Simulation summary

## Mo2S2SeTe [P3m1], P on the Se site, sublattice concentration 1/4
r2SCAN+D3(BJ) results
a: 3.295 angstrom
unit-cell edge length c: 12.71 angstrom
doped-site bond distance d_avg, averaged over the 3 nearest neighbours: 2.437 angstrom
volume change per atom: -1.540 %

## titanium monosilicide [Cmmm], Nb on the Ti site, 6.25% Nb-doped
DFT-PBEsol results
a: 3.594 angstrom
b-axis length: 4.172 angstrom
unit-cell edge length c: 3.789 angstrom
doped-site bond distance d_avg, averaged over the 12 nearest neighbours: 2.752 angstrom
volume change per atom: 0.648 %

## CaMgFeH6 [F-43m], In on the Fe site, sublattice concentration 1/4
DFT-r2SCAN results
a: 6.862 angstrom
doped-site bond distance d_avg, averaged over the 6 nearest neighbours: 1.904 angstrom
volume change per atom: 8.140 %

## PdNi3 [P4/mmm], Ag on the Pd site, 12.5% Ag-doped
DFT-PBE results
a: 2.624 angstrom
unit-cell edge length c: 14.15 angstrom
doped-site bond distance d_avg, averaged over the 12 nearest neighbours: 2.667 angstrom
volume change per atom: 0.507 %

## ordered InP0.5As0.5 [R3m], (0001) biaxial strain ε = +3% (a {111} plane of the underlying cubic structure)
DFT-PBE results
a: 4.412 angstrom
unit-cell edge length c: 20.72 angstrom

## Cd2As3I [C2/c], Te on the I site, sublattice concentration 1/6
DFT-PBEsol results
a: 8.389 angstrom
b-axis length: 9.635 angstrom
unit-cell edge length c: 7.861 angstrom
doped-site bond distance d_avg, averaged over the 2 nearest neighbours: 2.847 angstrom
volume change per atom: -1.333 %

## NbMoS4 [P-6m2], Cl on the S site (next to 3 Nb), sublattice concentration 1/16
PBE+D3(BJ) results
a: 3.221 angstrom
unit-cell edge length c: 12.04 angstrom
doped-site bond distance d_avg, averaged over the 3 nearest neighbours: 2.532 angstrom
volume change per atom: 0.447 %

## ordered GaAs0.25Sb0.75 [Amm2]
DFT-PBE results
a: 4.319 angstrom
b-axis length: 8.636 angstrom
unit-cell edge length c: 12.20 angstrom

## TiTaNb2N4 [P3m1], Zr on the Ta site, sublattice concentration 1/4
DFT-r2SCAN results
a: 2.972 angstrom
unit-cell edge length c: 10.92 angstrom
doped-site bond distance d_avg, averaged over the 6 nearest neighbours: 2.243 angstrom
volume change per atom: 0.806 %

## titanium orthosilicate [F-43m]
DFT-PBE results
a: 7.951 angstrom

## fcc iridium, Pt on a lattice site, sublattice concentration 1/27
DFT-PBEsol results
a: 3.836 angstrom
doped-site bond distance d_avg, averaged over the 12 nearest neighbours: 2.733 angstrom
volume change per atom: 0.255 %

## BiSb3Te6, Pb on the Sb site (site 1 of 3) in a sheet, sublattice concentration 1/6
DFT-PBEsol results
a: 4.263 angstrom
b-axis length: 7.383 angstrom
distance between the outermost atomic planes: 7.485 angstrom
doped-site bond distance d_avg, averaged over the 6 nearest neighbours: 3.161 angstrom
per-atom area change ΔA/A0: 0.065 %

## ordered Si1.5Ge0.5C [C2], As on the Ge site, 25% As-doped
DFT-PBEsol results
a: 10.41 angstrom
b-axis length: 4.659 angstrom
unit-cell edge length c: 6.859 angstrom
doped-site bond distance d_avg, averaged over the 4 nearest neighbours: 2.352 angstrom
volume change per atom: -0.506 %

## HfWTe8 [P422]
DFT-PBE results
a: 6.605 angstrom
unit-cell edge length c: 7.012 angstrom
mass per unit volume: 7.508 g/cm3
average nearest-neighbor distance ⟨dNN⟩: 2.870 angstrom
separation of the closest pair of atoms: 2.860 angstrom

## In2AlSb3 [P3m1], Mg on the In site (site 4 of 4), sublattice concentration 1/12
DFT-PBEsol results
a: 4.491 angstrom
unit-cell edge length c: 22.40 angstrom
doped-site bond distance d_avg, averaged over the 4 nearest neighbours: 2.757 angstrom
volume change per atom: -0.447 %

## GeSb2Te4 [R-3m]
DFT-r2SCAN results
a: 4.302 angstrom
unit-cell edge length c: 39.12 angstrom
experimental value: a = 4.252, c = 41.13 Å (21-layer polytype, powder, X-ray diffraction)

## ScRh3B [R-3m], C on the B site, sublattice concentration 1/7
DFT-PBEsol results
a: 5.752 angstrom
unit-cell edge length c: 7.048 angstrom
doped-site bond distance d_avg, averaged over the 6 nearest neighbours: 2.005 angstrom
volume change per atom: -0.261 %

## K2SnCl6 [P21/c], Cs substituting for K, 1 in 8
DFT-PBEsol results
a: 7.095 angstrom
b-axis length: 7.174 angstrom
unit-cell edge length c: 12.27 angstrom
doped-site bond distance d_avg, averaged over the 8 nearest neighbours: 3.494 angstrom
volume change per atom: 1.174 %

## In2GaAlP4 [P3m1], Ge on the Ga site, sublattice concentration 1/4
DFT-PBE results
a: 4.065 angstrom
unit-cell edge length c: 13.28 angstrom
doped-site bond distance d_avg, averaged over the 4 nearest neighbours: 2.473 angstrom
volume change per atom: 0.527 %

## HfSnS2Se2 [Pm]
PBE+D3(BJ) results
a: 5.938 angstrom
b-axis length: 3.683 angstrom
unit-cell edge length c: 6.526 angstrom
mass per unit volume: 6.043 g/cm3
average nearest-neighbor distance ⟨dNN⟩: 2.589 angstrom
interaxial angle β in the conventional cell: 91.28 deg

## scheelite-type barium tungstate [I4_1/a]
DFT-PBEsol results
a: 5.613 angstrom
unit-cell edge length c: 12.53 angstrom
mass per unit volume: 6.481 g/cm3
average nearest-neighbor distance ⟨dNN⟩: 1.948 angstrom
mean bond length at the W site for 4-fold coordination: 1.796 angstrom
experimental value: a = 5.64, c = 12.689 Å (tetragonal), density = 6.4 g/cm³ (tetragonal)

## CsMn2P2 [I4/mmm]
DFT-PBEsol results
a: 3.754 angstrom
unit-cell edge length c: 14.47 angstrom
experimental value: a = 4.095, c = 14.204 Å (298 K, X-ray powder diffraction)

## Na2Cu2TeO6 [C2/m]
DFT-PBEsol results
a: 5.800 angstrom
b-axis length: 8.648 angstrom
unit-cell edge length c: 5.986 angstrom
experimental value: a = 5.702, b = 8.657, c = 5.939 Å (295 K, neutron powder diffraction, on the paper's own axes)

## WMoS3Se [R3m], biaxially strained by -1.5% in the ordered crystal's own (0001) plane
rev-vdW-DF2 results
a: 3.157 angstrom
unit-cell edge length c: 37.81 angstrom